DFT results

* wurtzite InN (P63mc), -2.4% uniaxial strain along [11-20], other dimensions held: AM05 (remark: doubtful: the result may have an error that comes from the set-up or the analysis; without LO-TO splitting) highest Γ-point phonon frequency 585 1/cm [expt.: InN (F-43m): highest zone-centre phonon = 457 cm⁻¹ (film, Raman scattering)]
* F1 O2 Sb1 Zn1 (P21/m): r2SCAN+rVV10 average volume per atom 13 A^3/atom
* Ca1 F6 Mn1 (R-3m): N12 (remark: without LO-TO splitting) highest Γ-point phonon frequency 638 1/cm
* Ge1 O6 Sr2 Ti1 (Fm-3m): MACE-MPA-0 (machine-learned potential) arithmetic mean of the Voigt and Reuss shear moduli 111.4 GPa, Young's modulus (Voigt–Reuss–Hill average) 273.5 GPa, Poisson's ratio (Voigt–Reuss–Hill average) 0.228, longitudinal acoustic velocity (polycrystalline average) 7.559 km s⁻¹, polycrystalline transverse sound velocity 4.487 km s⁻¹, Debye temperature derived from elastic moduli 650.5 K
* Pb1 Sn4 Te5 (R-3m): vdW-DF2 (remark: doubtful) electron effective mass m* 0.14 m₀
* Bi3 Sc1 Se2 Te4 (Pm): M06-SX theoretical VBM–CBM gap 1.3 eV
* B1 Li2 N2 Na1 (I4/mmm): PET-OMAD-S+D3(BJ) (machine-learned potential) (remark: doubtful: the cell is unstable against strain in DFT) elastic stiffness c11 105.4 GPa, elastic stiffness c12 37.25 GPa, elastic stiffness c13 56.35 GPa, elastic stiffness c33 109.7 GPa, elastic stiffness c44 -22.13 GPa
* As1 O1 Sc1 Zn1 (P4/nmm): GGA-PBEsol (remark: doubtful) direction-averaged optical dielectric constant 13.36, directionally averaged long-wavelength refractive index 3.655
* Nb2CrMn (Fm-3m), +2% uniaxial strain along [001], other dimensions held: HSE06 hybrid DFT theoretical VBM–CBM gap 0.0 eV
* Al4 As4 In1 Sb1 (R3m), under biaxial strain of +1% in the (11-20) plane: PET-OMAD-S (machine-learned potential) lowest optical phonon frequency at Γ (imaginary shown as negative) 36.29 1/cm
* SrCaCl2 (R-3m): PET-MAD-S 1.6 (machine-learned potential) (remark: doubtful: it relaxed to a cell whose proportions differ from the given one's by over 8%) bulk modulus B 25 GPa
* Ca2 Pd3 Si1 (R-3m): r2SCAN meta-GGA average volume per atom 18 A^3/atom
* Sr3Al2As3P (C2), -2.4% uniaxial strain along [100]: PET-OMat-S (machine-learned potential) energy relative to the unstrained structure 3.503 meV atom⁻¹, uniaxial tensile stress (negative in compression) -1.714 GPa
* tungsten carbide (Fm-3m), at the lattice parameters of TiC: DFT-LDA (remark: doubtful) average Fermi velocity 7.836 10⁵ m/s
* Ca4Zn (I4/mmm): optB88-vdW average DOS within approximately ±0.4 eV of the Fermi level 1.022 states/eV per atom
* Al2 As1 Sb1 (P3m1), under 2 GPa: GGA-PBEsol average volume per atom 25 A^3/atom
* MgY2Ag (Fm-3m): AM05 formation energy from the elements -0.2 eV/atom
* Al1 Co2 Cr1 (Fm-3m): r2SCAN meta-GGA magnetic moment per atom 0.8 Bohr magnetons per atom [expt.: saturation moment per atom = 0.388 μB (ground state)]
* Zr3S4Te2 (P-3m1): r2SCAN+rVV10 lattice parameter a 3.768 Å, lattice constant c 18.65 Å, crystallographic density Dx 4.757 g cm⁻³, mean distance to the closest neighbouring atom 2.640 Å, minimum distance from Te to its nearest neighbors 2.907 Å, d_max from Te to its first coordination shell 2.907 Å
* S1 Se2 Te1 Zr2 (Pm), [001] axis strained uniaxially by +1.6%: HSE06+D3(BJ) (remark: doubtful: the gap is so narrow that the bands may be crossed or inverted) theoretical VBM–CBM gap 0.1 eV
* Ag1 Sc1 Te2 (P-3m1): DFT-LDA average volume per atom 24 A^3/atom
* Cd3 Fe2 Ru1 (P4/mmm): HSE06 hybrid DFT theoretical VBM–CBM gap 0.0 eV
* ceria (CeO2) (Fm-3m), +1.5% biaxial strain in the (111) plane, other dimensions held: r2SCAN meta-GGA mean distance to the closest neighbouring atom 2.354 Å, minimum distance from Ce to its nearest neighbors 2.354 Å, d_max from Ce to its first coordination shell 2.385 Å
* wurtzite mercury sulfide: r2SCAN meta-GGA theoretical VBM–CBM gap 0.0 eV [expt.: HgS (P3121): band gap = 2.1 eV (red form)]
* Cu2 Mg1 S2 Si1 Te2 (Fmm2): HSE06 hybrid DFT theoretical VBM–CBM gap 1.4 eV
* Ag2 Sn2 Sr1 (I4/mmm): rev-vdW-DF2 average volume per atom 27 A^3/atom [expt.: volume = 25.58 Å³/atom (diffraction)]
* Ge1 Ni1 Ti1 (P-6m2): r2SCAN+rVV10 average volume per atom 14 A^3/atom
* Au4CuIn (C2/m), on the lattice of Au4AgIn: r2SCAN+SOC theoretical VBM–CBM gap 0.0 eV
* NiSi2 (Fm-3m), +3.6% biaxial strain in the (111) plane, other dimensions held: r2SCAN meta-GGA theoretical VBM–CBM gap 0.0 eV
* Ba1 Co1 Ni1 O6 Sr1 (F-43m): GGA-PBEsol crystallographic density Dx 6.502 g cm⁻³, mean distance to the closest neighbouring atom 2.062 Å, lattice parameter a 7.652 Å, mean distance between the cobalt site and the 6 closest atoms 1.897 Å
* Al5 As2 Sb3 (I-4m2): r2SCANh theoretical VBM–CBM gap 1.6 eV
* Li1 Ni1 Pd6 Pt4 (I4/mmm): BEEF-vdW average DOS within approximately ±0.4 eV of the Fermi level 1.395 states/eV per atom, spin polarisation near the Fermi level -18.43 %, maximum atom-resolved spin moment 0.903 μ_B